Simulation summary

crystal & symmetry & system & method & remark & theoretical Eg [eV] & observed \\
\hline
α-quartz silica & P3₂21 & - & PW91 & - & 5.68 & band gap 8.9 eV (hexagonal, direct) \\
zirconium trisulfide & P2₁/m & - & GFN1-xTB (tight binding) & doubtful: it relaxed to a cell whose proportions differ from the given one's by over 8% & 1.03 & band gap 1.91 eV \\
In2GaN3 & Pm & -1.2% uniaxial strain along [010] & GGA-PBEsol & - & 0.00 & - \\
ZrOS & P213 & - & mBJ & - & 3.23 & - \\
CuAlTi₂ & P4mm & on the lattice of Ti2CoCu & GGA-PBE & - & 0.00 & - \\
layered perovskite distrontium ruthenate & I4/mmm & -2.25% biaxial strain in the (001) plane, other dimensions held & GGA-PBEsol & - & 0.00 & - \\
CaAgZn & C2/m & -0.75% biaxial strain in the (001) plane & WC & - & 0.00 & - \\
AuLiS₂ & C2/c & - & HSE06@PBE & - & 1.17 & - \\